DFT results

Formula & Symmetry & System & Theory & Result & lab value \\
\hline
Sc2Hg3Sb4 & P-43m & +3.6% uniaxial strain along [110] & DFT-r2SCAN & calculated direct gap E$_g$,dir 0.648 eV & - \\
C4H4N8O2 & P21/c & +2.4% uniaxial strain along [001], other dimensions held & HISS & calculated direct gap E$_g$,dir 4.136 eV; hole conductivity effective mass (directional harmonic mean) 4.397 m_0 & - \\
Cd3MgZn2Se5Te & Cm & - & DFT-PBEsol & calculated direct gap E$_g$,dir 0.854 eV & - \\
Al2Te3 & I41md & - & DFT (LDA) & calculated direct gap E$_g$,dir 1.787 eV & Al2Te3 (hexagonal, P63mc): band gap 2.3 eV \\
anti-K2NiF4-type K$_4$OBr$_2$ & - & under uniaxial strain of +1% in the [110] direction & GLLB-SC & calculated direct gap E$_g$,dir 4.385 eV & - \\
CClP & #107 & under 1.5 GPa pressure & HSE06+D3 & calculated direct gap E$_g$,dir 4.011 eV; hole conductivity effective mass (directional harmonic mean) 1.010 m_0; elastic stiffness constant C$_{11}$ 9.95 GPa; elastic stiffness constant C$_{12}$ 14.41 GPa; elastic stiffness constant C$_{13}$ 6.36 GPa; elastic stiffness constant C$_{33}$ 28.35 GPa & - \\
Hg$_7$O$_3$Cl$_2$ & #57 & (001)-plane biaxial strain: -1% & DFT-HSE06 & calculated direct gap E$_g$,dir 1.940 eV; strain energy 0.976 meV/atom; mean in-plane normal stress in the tension-positive convention -0.662 GPa & - \\
Sn2Pb3Se3Te2 & R-3m & - & DFT-HSE06 & calculated direct gap E$_g$,dir 0.464 eV & - \\
Hg$_3$Zn$_5$S$_7$Se & #156 & - & DFT-HSE06 & calculated direct gap E$_g$,dir 1.391 eV; hole conductivity effective mass (directional harmonic mean) 0.486 m_0 & - \\
Ca2HfO4 & I4/mmm & - & evGW0@r2SCAN & calculated direct gap E$_g$,dir 5.781 eV & - \\
strontium fluoride (SrF$_2$) & #129 & - & DFT-HSE06 & calculated direct gap E$_g$,dir 8.760 eV & - \\
Ca$_4$Sn$_3$O$_{10}$ & #139 & - & N12 & calculated direct gap E$_g$,dir 2.759 eV & - \\
36H-silicon carbide & #156 & - & r2SCAN+D4 & calculated direct gap E$_g$,dir 3.358 eV & SiC (cubic, F-43m): smallest direct gap 6.0 eV (300 K) \\
KRhSe$_2$ & #166 & under uniaxial strain of -1% in the [0001] direction & DFT-HSE06 & calculated direct gap E$_g$,dir 1.946 eV; strain energy 0.472 meV/atom; axial stress under uniaxial loading (tensile positive) -0.620 GPa & - \\
Mg$_3$Hg$_2$S$_4$Te & #44 & - & DFT-r2SCAN & calculated direct gap E$_g$,dir 0.878 eV & - \\
C$_5$H$_6$O$_2$ & #14 & under 4.5 GPa pressure & rVV10 & calculated direct gap E$_g$,dir 2.459 eV & - \\
Ag$_5$InF$_8$ & #12 & - & DFT (LDA) & calculated direct gap E$_g$,dir 0.295 eV & - \\
In$_3$Al$_2$P$_3$As$_2$ & #160 & under 4 GPa pressure & DFT-HSE06 & calculated direct gap E$_g$,dir 1.754 eV & - \\
Pb$_3$ZnSe$_3$Te & #6 & - & DFT-HSE06 & calculated direct gap E$_g$,dir 1.801 eV & - \\
SbO$_2$IF$_8$ & #14 & under 4 GPa pressure & DD-PBE0 & calculated direct gap E$_g$,dir 7.082 eV & - \\
K$_4$CdAs$_2$ & #166 & - & LAK & calculated direct gap E$_g$,dir 1.096 eV & - \\
Bi$_4$STe$_5$ & #8 & shear strain of +1.5% between the [010] and [001] directions & HSE06+D3(BJ) & calculated direct gap E$_g$,dir 0.879 eV & - \\
ferroelectric orthorhombic hafnium oxide & - & shear strain of +1.12% between the [010] and [001] directions & LAK & calculated direct gap E$_g$,dir 5.324 eV & unstrained HfO2 (monoclinic, P21/c): smallest direct gap 5.61 eV (powder, 300 K, diffuse reflectance) \\
BaCaCdSb$_2$ & #36 & - & DFT-HSE06 & calculated direct gap E$_g$,dir 1.079 eV & - \\
Cd$_3$Zn$_2$S$_2$Te$_3$ & #44 & - & DFT-HSE06 & calculated direct gap E$_g$,dir 1.552 eV & - \\
Ga4TeSe3 & Cm & +1.6% uniaxial strain along [010] & PBEsol0 & calculated direct gap E$_g$,dir 1.963 eV & - \\
CClN & #129 & - & HSE06+D3 & calculated direct gap E$_g$,dir 7.577 eV & - \\
Ga$_5$Al$_3$Se$_7$S & #156 & - & HSE06+D3(BJ) & calculated direct gap E$_g$,dir 1.788 eV & - \\
Zr$_4$Fe$_2$Pt$_2$SbAs$_3$ & #5 & - & vdW-DF3-opt2 & calculated direct gap E$_g$,dir 0.897 eV & - \\
NaLiMgZrSe$_4$ & #10 & -1.5% strain along [100], no Poisson relaxation & DFT-HSE06 & calculated direct gap E$_g$,dir 1.260 eV; hole conductivity effective mass (directional harmonic mean) 0.449 m_0; strain energy 1.516 meV/atom; axial stress under uniaxial loading (tensile positive) -1.455 GPa & - \\
C$_2$Cl$_4$N$_3$P & #63 & under 6 GPa pressure & HSE06+D3(BJ) & calculated direct gap E$_g$,dir 4.473 eV & - \\
Nb$_9$AsO$_{25}$ & #85 & under uniaxial strain of +1.5% in the [110] direction & HSEsol & calculated direct gap E$_g$,dir 3.810 eV & - \\